1. ScNa2PS4 (P2/m): HSE06 average electron effective mass 0.28 m_0
2. PtMn3 (R-3m): LDA electronic DOS in a window of about ±0.4 eV centered on the Fermi energy 1.414 states/eV per atom, spin polarisation in the vicinity of the Fermi level 6.47 %, maximum atom-resolved spin moment 0.409 Bohr magnetons; vs experiment: PtMn3 (cubic, Pm-3m): ordered moment 3 μB (for Mn, 77 K)
3. Sb3AlN3P (P3m1): r2SCAN electronic DOS in a window of about ±0.2 eV centered on the Fermi energy 0.127 states/eV per atom
4. hexagonal close-packed titanium: PBEsol volume 16.7 Å^3/atom; vs experiment: volume 17.66 Å³/atom (diffraction)
5. ordered Sc0.5Al0.5N (Cmmm): GW (G₀W₀@HSE06) calculated smallest direct gap 2.401 eV
6. AgF2H (P63/mmc), +4.5% shear strain between [1-100] and [0001]: r2SCAN (remark: without LO-TO splitting) highest-frequency Γ mode without LO–TO splitting 2017 cm-1
7. LaPtCu4 (F-43m): PBEsol electronic DOS in a window of about ±0.2 eV centered on the Fermi energy 0.525 states/eV per atom, Voigt–Reuss–Hill shear modulus 46.08 GPa, Young's modulus (Voigt–Reuss–Hill average) 124.1 GPa, C11 194.5 GPa, C12 104.9 GPa, C44 46.95 GPa
8. NiPt2W (Pmmm): EAM (force field) Voigt–Reuss–Hill shear modulus 51.66 GPa, Young's modulus (Voigt–Reuss–Hill average) 143.2 GPa, Poisson's ratio (Hill) 0.386, polycrystalline P-wave velocity 3.936 km/s, shear sound speed (polycrystalline) 1.697 km/s, θD from elastic constants 233.3 K
9. YTaAl4 (F-43m): PBEsol electronic DOS in a window of about ±0.2 eV centered on the Fermi energy 0.317 states/eV per atom, Voigt–Reuss–Hill shear modulus 79.19 GPa, Young's modulus (Voigt–Reuss–Hill average) 193.5 GPa, C11 232.3 GPa, C12 57.54 GPa, C44 74.14 GPa
10. Al3P2Sb (I-4m2), +1% uniaxial strain along [001]: HSE06 calculated smallest direct gap 1.855 eV
11. Ga2MgSiN4 (I-42m), -1.5% biaxial strain in the (001) plane: HSE06 calculated smallest direct gap 4.513 eV
12. SnBeSSe (P3m1): PBEsol lowest optical-branch frequency at the BZ center (negative for an imaginary mode) 51.66 cm-1